First-principles data

| Crystal | Symmetry | Case | Theory | Remark | Result | expt. |
|---|---|---|---|---|---|---|
| SrAs₂V₂O₈ | R-3 | - | r2SCAN meta-GGA | - | largest spin moment on one atom 2.480 μB | - |
| ordered Cd₀.₂₅Mg₀.₇₅S₀.₅Se₀.₅ | Cmm2 | - | PET-OMat-S (machine-learned potential) | - | formation energy -1.2 eV per atom | - |
| AlTa2C3 | Cmcm | on the lattice of HfTa2C3 | GGA-PBE | - | density of states within about 0.4 eV of the Fermi level 0.206 states/eV per atom | - |
| FeCl₂ (iron dichloride) | C2/m | under biaxial strain of +3% in the (001) plane | rev-vdW-DF2 | not the ground state | volume 21 Å³ per atom | unstrained FeCl2 (R-3m): volume 21.91 Å³/atom (diffraction) |
| LaFeO₃ (lanthanum iron oxide) | R-3c | - | GGA-PBEsol | - | magnetic moment 0.6 μB per atom | LaFeO3 (orthorhombic perovskite, Pnma): saturation moment per atom 0.0088 μB (single crystal, in a saturating field, weak ferromagnetic moment of canted antiferromagnet) |
| alpha-cristobalite-type carbon dioxide | - | at 9 GPa | r2SCAN meta-GGA | - | calculated smallest direct gap 7.710 eV | - |
| hexagonal cesium cadmium tribromide | - | uniaxially strained by -0.5% along [0001] | GGA-PBEsol | - | lowest optical phonon at the zone centre (negative if imaginary) 22.10 cm⁻¹; mean electronic relative permittivity 3.578; long-wavelength refractive index (mean over directions) 1.892; birefringence (extraordinary less ordinary index) 0.042 | unstrained CsCdBr3 (P63/mmc): refractive index 1.76 (at 1000 nm, quoted in a review table) |
| AuSbTeSe | R3m | - | PET-OMAD-S (machine-learned potential) | - | lowest optical phonon at the zone centre (negative if imaginary) 84.28 cm⁻¹ | - |
| ordered Ba₀.₅Sr₀.₅ZrO₃ | P4/mmm | - | PET-OMat-S (machine-learned potential) | - | energy relative to the Amm2 order 2.151 meV/atom | - |
| TiSiN₂O | Cc | (010) biaxial strain, ε∥ = +2.4%, ε⊥ = 0 | r2SCAN meta-GGA | doubtful | energy relative to the unstrained cell 14.67 meV/atom | - |
| TaNSe | P2₁/c | uniaxially strained by -0.8% along [010] | r2SCAN meta-GGA | - | density of states within about 0.4 eV of the Fermi level 0.114 states/eV per atom | - |
| WNb | Cmmm | - | PET-MAD-S 1.6 (machine-learned potential) | - | volume 17 Å³ per atom | - |
| InAl₂N₂As | P3m1 | - | PET-OMat-S (machine-learned potential) | - | bulk modulus 104 GPa | - |
| LuFe6Ge3Si3 | P-6m2 | +2.4% uniaxial strain along [0001] | SevenNet-l3i5 (machine-learned potential) | - | volume 13 Å³ per atom | - |
| hexagonal diamond elemental silicon | - | uniaxially strained by +0.8% along [0001] | PET-OMAD-S (machine-learned potential) | without LO-TO splitting | highest zone-center phonon 499 cm⁻¹ | unstrained Si (4-layer polytype, P63/mmc): highest zone-centre phonon 516 cm⁻¹ (powder, Raman at room temperature) |
| ordered Ge₀.₂₅Sn₀.₇₅O | P4mm | - | rVV10 | doubtful | hole mass (harmonic mean over directions) 2.219 m_e | - |
| Ge11Si | P3m1 | - | GFN1-xTB (tight binding) | doubtful: the gap is so narrow that the bands may be crossed or inverted | calculated smallest direct gap 0.018 eV | - |
| InN (indium mononitride) | P-6m2 | - | GGA-PBEsol | - | density of states within about 0.2 eV of the Fermi level 0.172 states/eV per atom; mean Fermi velocity 4.107 10⁵ m/s; energy relative to the wurtzite structure 535.7 meV/atom | - |
| scheelite-type silver pertechnetate | - | at 3 GPa | BLYP | - | hole mass (harmonic mean over directions) 2.035 m_e | - |
| thortveitite-type indium digermanate | - | under biaxial strain of +1.2% in the (010) plane | HSE06@PBE | - | calculated band gap 3.4 eV | unstrained In2Ge2O7 (C2/m): band gap 4.43 eV |
| ordered Ge₀.₂₅Si₀.₇₅O₂ | Immm | under biaxial strain of +1.5% in the (001) plane | GGA-PBE | - | energy relative to the unstrained cell 8.511 meV/atom; mean in-plane stress, positive in tension 10.19 GPa | - |
| cubic caesium hexafluoroaluminate | Fm-3m | uniaxially strained by +0.5% along [110] | r2SCAN meta-GGA | - | lowest optical phonon at the zone centre (negative if imaginary) -36.08 cm⁻¹; mean electronic relative permittivity 2.207; long-wavelength refractive index (mean over directions) 1.486 | - |
| MnP-type tungsten monophosphide | Pnma | - | GGA-PBEsol | - | volume 14 Å³ per atom | volume 14.39 Å³/atom (diffraction) |
| α-iron disilicide | - | uniaxial [100] strain of +1.5%, laterally clamped | PET-OMat-S (machine-learned potential) | - | lowest optical phonon at the zone centre (negative if imaginary) 209.9 cm⁻¹ | - |
| RuCoNiSi₆ | I4mm | at 4.5 GPa | r2SCAN meta-GGA | - | volume 13 Å³ per atom | - |
| YLaCl6 | P-6 | +3% biaxial strain in the (0001) plane, other dimensions held | GGA-PBEsol | - | energy relative to the unstrained cell 7.001 meV/atom; mean in-plane stress, positive in tension 1.901 GPa | - |
| ordered GeS₀.₅Se₀.₅ | P4/mmm | - | DFT-LDA | - | lowest optical phonon at the zone centre (negative if imaginary) -111.6 cm⁻¹ | - |
| Li₂Ag₄Se₃ | P-3m1 | - | PBE+D3(BJ) | - | volume 19 Å³ per atom | - |
| Mn₅Co₄Ni | P4/mmm | - | MACE-MPA-0 (machine-learned potential) | without LO-TO splitting | highest zone-center phonon 257 cm⁻¹ | - |
| ordered Sn₁.₅Ge₁.₅N₄ | Pm | - | GGA-PBEsol | doubtful | hole mass (harmonic mean over directions) 1.577 m_e | - |
| Co₃Au₃PdZn | P4mm | - | MACE-MPA-0 (machine-learned potential) | - | lowest optical phonon at the zone centre (negative if imaginary) 45.20 cm⁻¹ | - |
| SnSi7C8 | R3m | - | GGA-PBE | - | formation energy -0.1 eV per atom | - |